First-principles data

Task: estimate the GW (G0W0@PBEsol) result for Bi2Te3 (R-3m).
Answer: calculated band gap Eg 0.46 eV
In the lab, Bi2Te3 (R-3m) shows a band gap of 0.15 eV (rhombohedral tetradymite, spectroscopy).